First-principles data

Q: What does rev-vdW-DF2 give for Ag2ZnPbTe4 (I-4) (remark: doubtful: it includes the strain energy of another functional's geometry)?
A: The E_f is -0.10 eV per atom.

Q: What does EDIP (force field) give for 3C-SiC (F-43m) (+0.5% biaxial strain in the (111) plane) (remark: without LO-TO splitting)?
A: The top zone-centre optical mode is 1092 cm^-1.
Experimentally, unstrained SiC (3C (zinc blende), F-43m) has a highest zone-centre phonon of 797.5 cm⁻¹ (292 K, FTIR reflectance).

Q: What does r²SCAN give for ScZn3InO6 (R3m)?
A: The electron effective mass is 0.32 m₀.

Task: estimate the HSE06 result for NiCuAl2 (Fm-3m) (remark: without LO-TO splitting).
Answer: top zone-centre optical mode 312 cm^-1

Q: What does r²SCAN give for Ca2IrZn6 (P-3m1)?
A: The lattice parameter along the a axis is 5.534 angstrom, the cell parameter along the c axis is 6.012 angstrom, the volumetric mass density is 6.921 g/cm³ and the avg. NN distance rNN is 2.688 angstrom.

Q: What does r²SCAN+SOC give for InSn (P4/mmm) (-1% uniaxial strain along [100]) (remark: doubtful: the k-mesh, or the interpolation on it, may be too coarse)?
A: The energy relative to the unstrained structure is 0.621 meV per atom and the uniaxial normal stress (compression negative) is -0.755 GPa.

Q: What does MACE-MPA-0 (machine-learned potential) give for MnCo3Se4 (P-43m)?
A: The atomic volume is 19.1 Å3/atom.

Q: What does optB88-vdW give for NbAl4 (R-3m)?
A: The near-Fermi-level density of states (DOS, window half-width ≈ 0.2 eV) is 0.537 states/eV per atom.

Task: estimate the SevenNet-l3i5 (machine-learned potential) result for Ca4Al3GaO10 (C2/m).
Answer: atomic volume 12.1 Å3/atom

Q: What does SCAN give for Co3Si (Pm-3m)?
A: The atomic volume is 11.0 Å3/atom.

Task: estimate the SevenNet-l3i5 (machine-learned potential) result for La3LuLi4O4 (I4mm) (on the lattice of La3LuAg4O4).
Answer: wavenumber of the lowest-lying optical phonon at the Brillouin zone centre (negative if imaginary) -26.88 cm^-1

Q: What does PBEsol+SOC give for Zr2WSi6 (C222)?
A: The near-Fermi-level density of states (DOS, window half-width ≈ 0.2 eV) is 0.241 states/eV per atom.

Q: What does r²SCAN give for MnCoNiSn (F-43m) (on the lattice of MnCoNiAl)?
A: The near-Fermi-level density of states (DOS, window half-width ≈ 0.2 eV) is 0.515 states/eV per atom, the average Fermi velocity is 4.298 10⁵ m/s, the spin polarization around the Fermi energy is -40.82 % and the maximum local spin moment is 3.598 Bohr magnetons.

Q: What does AM05 give for LiMnSb (P4/nmm) (remark: not the ground state)?
A: The atomic volume is 21.1 Å3/atom.

Task: estimate the HSE06 result for InSnSb (P63mc).
Answer: atomic volume 29.8 Å3/atom

Task: estimate the GGA-PBEsol result for TiCoCuAl (Pmmm).
Answer: atomic volume 12.7 Å3/atom

Task: estimate the BEEF-vdW result for Ag2CdI4 (I-42m) (remark: without LO-TO splitting).
Answer: top zone-centre optical mode 127 cm^-1

Q: What does r²SCAN give for TaV2 Laves phase (Fd-3m)?
A: The bulk modulus is 208 GPa.
Experimentally, it has a bulk modulus of 200 GPa (C15, at low temperatures).

Task: estimate the GGA-PBEsol result for LaNiMnGe2 (F222).
Answer: net spin moment 0.68 μB/atom

Q: What does PET-MAD-S 1.6+D3(BJ) (machine-learned potential) give for YPdP (F-43m)?
A: The polycrystalline longitudinal sound velocity is 5.465 km/s, the transverse acoustic velocity vT in polycrystalline form is 2.115 km/s and the Debye temperature (elastic) is 262.4 K.

Task: estimate the HSE12s result for Lu3ScZn2In2 (I4mm).
Answer: near-Fermi-level density of states (DOS, window half-width ≈ 0.4 eV) 0.503 states/eV per atom and Sc2ZnIn–Lu2ZnIn mixing energy (P4/mmm endmembers as reference) 5.868 meV per atom

Task: estimate the LDA result for CaNi2Sn2O7 (I4/mmm) (remark: not the ground state).
Answer: net spin moment 0.29 μB/atom

Q: What does SG4 give for ordered Ba0.5Sr0.5Ni2 (Immm)?
A: The atomic volume is 20.1 Å3/atom.

Task: estimate the PET-OMat-S+D3(BJ) (machine-learned potential) result for MoSTe (Cm) (+3% uniaxial strain along [010]).
Answer: wavenumber of the lowest-lying optical phonon at the Brillouin zone centre (negative if imaginary) 82.45 cm^-1

Q: What does PBEsol+D3(BJ)-ATM+SOC give for ordered Al0.25Ga0.75P0.5As0.25Sb0.25 (Pmm2) (remark: doubtful)?
A: The reciprocal of the direction-averaged inverse hole effective mass is 0.165 m₀.

Q: What does PET-OMAD-S (machine-learned potential) give for Sn2CSi (R3m)?
A: The atomic volume is 19.0 Å3/atom.

Task: estimate the GGA-PBEsol result for ZrAl2Ge (I4/mmm).
Answer: E_f -0.51 eV per atom

Q: What does GGA-PBEsol give for K2In2PbSn (P4mm)?
A: The highest phonon frequency at q = 0 for the cell used in the calculation is 137.6 cm^-1.

Q: What does HSE06 give for Ga2Al3PBi4 (R3m) (on the lattice of Ga2Al3PSb4)?
A: The near-Fermi-level density of states (DOS, window half-width ≈ 0.2 eV) is 0.021 states/eV per atom.

Task: estimate the LDA result for CdGeAsSb (Cc) (+2% biaxial strain in the (100) plane).
Answer: atomic volume 27.8 Å3/atom

Task: estimate the HSE06 result for Li6SbO5I (F-43m) (on the lattice of Li6PO5I).
Answer: calculated energy gap 4.05 eV

Q: What does r²SCAN give for ordered Al0.5Ga0.5 (R-3m)?
A: The resistivity ρ at 300 K is 5.2 uOhm cm.